1T-titanium diselenide (#164), 2D slab, 1 layer | r2SCAN+rVV10 | calculated E_gap 0.00 eV; vs measured: TiSe2 (normal phase, 2 trilayers, P-3m1): band gap 0.05 eV (few layers, film, 2 layers, 300 K, ARPES lineshape fitting)
Ba3Sc2O6 (#139) | DFT-HSE06 | calculated E_gap 3.51 eV